DFT results

Task: estimate the PET-OMAD-S (machine-learned potential) result for BiLa2As in R-3m, rhombohedral.
Answer: cell volume per atom 32.3 Å3/atom

Task: estimate the DFT-PBEsol result for TiWTa2 in Fm-3m, cubic (on the lattice of Ta2WCu) (remark: without LO-TO splitting).
Answer: highest Γ-point phonon frequency 248 cm-1

Task: estimate the DFT-r2SCAN result for NbNiCuAl in P63mc.
Answer: cell volume per atom 13.8 Å3/atom

Q: What does DFT-HSE06 give for TaAlSeCl4 in C2 (on the lattice of TaGaSeCl4)?
A: The computed band-gap energy is 1.37 eV.

Q: What does DFT-r2SCAN give for AlHgPSe in R3m, rhombohedral?
A: The lowest Γ-point phonon frequency excluding acoustic modes (imaginary reported as negative) is 43.09 cm-1, the isotropic average of the lattice thermal conductivity tensor at 300 K is 3.364 W/(m·K) and the lattice thermal conductivity perpendicular to the c axis at 300 K is 3.964 W/(m·K).

Q: What does AM05 give for ZnAuRuZr in I-4m2, tetragonal?
A: The E_form is -0.37 eV/atom.

Task: estimate the AM05 result for SiTiN2O in I4mm, tetragonal (remark: doubtful).
Answer: electron band mass 0.94 m₀

Task: estimate the DFT-PBEsol result for LaAuOS in P4/nmm.
Answer: electron band mass 0.20 m₀

Q: What does optB88-vdW give for GaHf2Si3 in R-3m, rhombohedral?
A: The cell volume per atom is 16.1 Å3/atom.

Task: estimate the MACE-MPA-0 (machine-learned potential) result for TaSc3Lu3O12 in R3, rhombohedral.
Answer: bulk modulus 155 GPa

Q: What does MACE-MPA-0 (machine-learned potential) give for Ga5FeLa in P4/mmm, tetragonal (remark: not the ground state)?
A: The lowest Γ-point phonon frequency excluding acoustic modes (imaginary reported as negative) is 22.65 cm-1.

Q: What does DFT-PBEsol give for Ba3V2O8 in R-3m?
A: The lowest Γ-point phonon frequency excluding acoustic modes (imaginary reported as negative) is 29.17 cm-1, the average high-frequency dielectric constant is 4.032, the long-wavelength refractive index n_∞ averaged over polarisation directions is 2.008 and the signed birefringence (n_ε − n_ω) is 0.013.

Task: estimate the DFT-HSE06 result for PtRuCa2O6 in C2/m, monoclinic.
Answer: max. atomic spin moment m_s 1.590 μ_B

Task: estimate the evGW0@r2SCAN result for AgScO2 in P63/mmc, hexagonal (at 12 GPa).
Answer: computed band-gap energy 3.96 eV
Measurements on AgScO2 (R-3m) at ambient pressure find an optical gap of 3.8 eV (powder, diffuse reflectance).

Q: What does DFT-HSE06 give for Ag3Si in P63/mmc, hexagonal?
A: The cell volume per atom is 16.9 Å3/atom.

Task: estimate the mBEEF result for Ni5Co in P4/mmm, tetragonal.
Answer: magnetization M 0.93 μ_B/atom